Calculated properties

At the r2SCAN level, BaMoO4 (Pnma) shows an average volume per atom of 17.1 A^3/atom. In the lab, BaMoO4 (I41/a) shows a volume of 16.67 Å³/atom (298 K, diffraction).

According to r2SCAN, δ′-dititanium nitride (I41/amd, #141) has an average phonon frequency of the Ti atoms of 263 cm⁻¹ and an average phonon frequency of the N atoms of 563 cm⁻¹.

At the r2SCAN and HSE06 level, In2CrTeO8 (Cmmm, #65) shows a static dielectric constant of 15.9.

At the r2SCAN level, GdLu3S6 (P21/m) (at 600 K) shows a lattice heat conductivity of 1.7 W/(m K), an isotope-pure lattice thermal conductivity (LTC) of 1.7 W/(m K), a phonon thermal conductivity κ_ph in grains of size 100 nm of 1.4 W/(m K), a phonon thermal diffusivity D_ph of 0.91 mm²/s, a ρc_v of 1.83 MJ/(m³ K) and a heat-capacity-weighted anharmonic phonon linewidth as a percentage of frequency of 3.9.